* Be₄CdTe₅ in I4̄, neutral vacant cadmium site (Va_{Cd}): r2SCAN+rVV10 change of the net moment by a vacancy 0.00 μB
* Cd₅SeS₄ in R3m: r2SCAN+rVV10 energy of formation -0.77 eV/atom
* TlCsO₂ in R3̄m: r2SCAN, over all directions mean electron mass 0.35 m_e
* SnNi₉Sr₂ in Cmmm: DFT-r2SCAN (remark: the magnetic order is undecided) largest atomic moment 0.65 μB, magnetisation 0.19 T, size of the spin polarisation at Fermi level 55 %, lead of parallel spins over the best other order 1 meV per magnetic atom
* GdNa₂KBr₆ in R3: r2SCAN+U ΔSCF, scaled to measurement estimated energy of Ce³⁺'s lowest 4f-5d absorption 3.55 eV
* In4SeS5 in Pmmn: DFT-HSE06 calculated least direct gap 1.27 eV, calculated band gap with spin-orbit coupling 1.26 eV
* Zr2O in Pbcn, (001) surface: DFT-r2SCAN surface energy 1.83 J/m2
* Ba3PtGa2 in C2/c: DFT-r2SCAN shear modulus 11 GPa, Young's modulus 31 GPa
* Bi7NbAs8S24 in P1: r2SCAN+rVV10 shear modulus 18 GPa, Young's modulus 47 GPa
* magnesium metaphosphate (MgP₂O₆) in C2/c: a hybrid's calculation of manganese's light (HSE06 ΔSCF on r2SCAN+U's structure, scaled to measurement) energy of Mn²⁺'s emission 2.066 eV
* Hf₂Te₃ in R3̄, fluorine at an interstitial site (Fᵢ): r2SCAN+rVV10 binding energy of one added F atom 2.96 eV, volume that one added F atom takes up 13.9 Å³, change of the cell's net moment with one F atom added 0.00 μB
* In₃Ag₂(112̄0) in P3̄m1: DFT-r2SCAN work function 4.16 eV